Computed values

α-O7Si2Y2; HSE06; theoretical smallest direct gap 6.68 eV
monoclinic Ni3Pt7(510) in C2/m; r2SCAN; specific surface energy 1.69 J m-2
cubic Co5Hf in F-43m; r2SCAN; total magnetic moment per atom 1.29 μ_B/atom
tetragonal BaBiLaTe in P4/mmm; HSE06; theoretical smallest direct gap 0.31 eV
cubic Cd3MgSe4 in P-43m; TASK; theoretical TASK band gap indirectness (E_dir − Eg) 0.00 eV
monoclinic Cu2O4Se; r2SCAN+U; total magnetic moment per atom 0.00 μ_B/atom; vs measured: Cu2O4Se (P213): saturation moment per atom 0.151 μB (single crystal, 5 K, magnetometry)
orthorhombic Au2Pd7Y3 in Cmmm; r2SCAN+rVV10; calculated density 11.25 g/cc; formation energy ΔEcp relative to the most competing phases 15 meV/atom; cohesive energy Ec 5.20 eV per atom; DOS at EF 0.13 per eV per atom
orthorhombic B2CsO6Ta in Pmn21; r2SCAN; formation energy -2.79 eV per atom
trigonal Ir2Sn3 in P-3m1; r2SCAN; shear modulus μ 40 GPa; Young's modulus 110 GPa
tetragonal O2Pb(110) in I4/m; r2SCAN; specific surface energy 0.45 J m-2
ThZr6Ni7In3PbBi3 in R3; r2SCAN+rVV10; calculated density 9.34 g/cc; formation energy ΔEcp relative to the most competing phases 31 meV/atom; cohesive energy Ec 5.08 eV per atom
cubic InMn3O6 in Ia-3; r2SCAN; cell volume per atom 11.2 Å³ per atom
orthorhombic Br4CsSc in Pnma; HSE06; total magnetic moment per atom 0.00 μ_B/atom
trigonal Ag4Li2Te3 in P-3m1; r2SCAN+D4; calculated density 6.37 g/cc; formation energy ΔEcp relative to the most competing phases 35 meV/atom
tetragonal Ba4NiO5 in P4/nmm; r2SCAN+U (remark: without LO-TO splitting); top zone-centre optical mode 512 cm^-1
tetragonal Pd2PtS3 in P42/mmc, temperature: 300; Boltzmann equation in r2SCAN; average κL (r2SCAN, 300 K) 33.9 W/(m K); lattice thermal conductivity along the least conductive direction at 300 K (BTE, r2SCAN) 18.51 W/(m K); ratio of κL in the most conductive direction to that in the least conductive at 300 K (Boltzmann transport, r²SCAN) 2.25; mean phonon Γ/ω at 300 K (r2SCAN BTE) 0.32 %; proportion of κL due to wave-like phonon tunnelling at 300 K (Boltzmann equation, r2SCAN) 0.33 %
orthorhombic CdO3V in Pnma; r2SCAN+U; total magnetic moment per atom 0.20 μ_B/atom; vs measured: net moment 0.2 μB/atom (roughly, at 2 K, by SQUID magnetometry, on a polycrystal)
LiNbO2 in P63/mmc; an independent-particle absorption spectrum (r2SCAN, shifted to HSE06's gap); theoretical absorption onset relative to the band gap 0.00 eV; birefringence value (Δn) at λ = 589 nm 1.356; n at 589 nm 3.13
BeAl2HfN4 in Pc; r2SCAN; Debye-averaged speed of sound 4.28 km/s; longitudinal sound velocity along the fastest direction 7.49 km/s; minimum acoustic velocity v_min over all propagation directions 3.34 km/s; acoustic impedance Z (polycrystal) 41.1 MRayl; minimum lattice thermal conductivity at 300 K (Cahill model) 1.34 W/(m K)
tetragonal Al4CrFe in P4/mmm; r2SCAN; calculated density 4.48 g/cc; formation energy ΔEcp relative to the most competing phases 45 meV/atom; cohesive energy Ec 3.94 eV per atom; DOS at EF 0.10 per eV per atom
tetragonal Ge2O6Sn in P42/mnm; TASK; theoretical TASK band gap indirectness (E_dir − Eg) 0.00 eV
orthorhombic F2MgO2Sn in Pca21; r2SCAN; shear modulus μ 64 GPa; Young's modulus 165 GPa
cubic BiPtSr in F-43m; r2SCAN; total magnetic moment per atom 0.00 μ_B/atom
monoclinic CuHfNb2 in C2/m; r2SCAN; formation energy -0.06 eV per atom